Benchmark for Np3Se5 (Pnma)

Volume. Calculations give 25.7 Å³/atom with r2SCAN. In the lab it is 24.87 Å³/atom (100 K, diffraction).